First-principles data

[revPBE+D3] Mg₂GeSiN₄ (Pc): electron band mass = 0.29 m_e
[revTPSS] Au₂Cu₂InSn (I4mm): DOS near E_F (about ±0.2 eV) = 0.305 states/eV per atom
[LDA] TiRh₂Al (P4/mmm): frequency of the lowest Γ-point optical mode (negative values denote imaginary frequencies) = 114.4 cm^-1
[PBE] MoRu (P4/mmm), on the lattice of NbRu: mean nearest-neighbour distance = 2.757 angstrom, ⟨d_NN⟩ (Mo site, 14-fold coordination) = 2.938 angstrom
[r²SCAN] Bi₂ScLuO₆ (P3m1): calculated VBM–CBM gap = 2.08 eV
[PBEsol] ZrSn₂PtSe₈, 2D slab, in-plane ε_xx = ε_yy = +2.25%: strain energy = 8.379 meV per atom, average in-plane stress σ_2D (+ tensile, − compressive) = 1.500 N/m
[PBEsol] HfSnSi₂O₈ (I-4m2), -0.5% [001] uniaxial strain: electron band mass = 0.42 m_e
[revPBE+D3(BJ)] rock salt indium antimonide (Fm-3m) (remark: without LO-TO splitting): top zone-centre optical mode = 119 cm^-1 [measured: InSb (zincblende, F-43m): highest zone-centre phonon = 179.6 cm⁻¹ (300 K, polarized micro-Raman)]
[PBEsol] SiO₂ (silica) (Fddd), biaxial ε_∥ = +0.5%, (001) plane: cell parameter a = 4.762 angstrom, lattice constant b = 9.531 angstrom, lattice parameter c = 14.71 angstrom, crystallographic density D_x = 2.390 g/cm^3, mean nearest-neighbour distance = 1.618 angstrom, shortest Si–neighbor distance in the first coordination shell = 1.613 angstrom [measured: unstrained SiO2 (amorphous, fused quartz): density = 2200 kg/m³ (298 K)]
[PET-OMat-S+D3(BJ) (machine-learned potential)] wurtzite indium nitride (remark: without LO-TO splitting): top zone-centre optical mode = 556 cm^-1 [measured: InN (F-43m): highest zone-centre phonon = 457 cm⁻¹ (film, Raman scattering)]
[optB88-vdW] W₂Mo₂S₃Se₅ (Cm), biaxial ε_∥ = -1%, (100) plane (remark: doubtful): electron band mass = 0.55 m_e
[HSE06@PBE] In₃GaS₄, 2D slab: calculated VBM–CBM gap = 2.77 eV